V$_{3}$Tc$_{2}$Al (Cmmm) | r2SCAN | volume per atom 14 Å3/atom
WIr8Tl (Cmmm) | r2SCAN | volume per atom 16 Å3/atom
RbK₂Ta(O₂)₄ (I4̄2m, tetragonal) | r²SCAN+rVV10 | volume per atom 15 Å3/atom
CrOF (P-3) | r²SCAN+U+rVV10 | volume per atom 11 Å3/atom
NiO2 (Fd-3m) | r²SCAN+U | volume per atom 10 Å3/atom
Sr$_{4}$Zn$_{2}$Sb$_{2}$S$_{3}$ (P$\bar{3}$m1) | r²SCAN+rVV10 | volume per atom 27 Å3/atom
Au$_{3}$Zn (I4/mmm) | r2SCAN | volume per atom 17 Å3/atom; vs measured: Au3Zn (Cmce): volume = 16.26 Å³/atom (diffraction)
ZrGa$_{2}$Al (I4/mmm) | r2SCAN | volume per atom 17 Å3/atom
GdIn$_{13}$Se$_{21}$ (P1) | r²SCAN+rVV10 | volume per atom 27 Å3/atom
K$_{5}$Bi$_{6}$Te$_{12}$ (R$\bar{3}$m) | r²SCAN+rVV10 | volume per atom 36 Å3/atom
LaCl$_{3}$ (Cmcm) | r2SCAN | volume per atom 27 Å3/atom
Ba$_{4}$InN$_{2}$ (C2/m) | r²SCAN+rVV10 | volume per atom 32 Å3/atom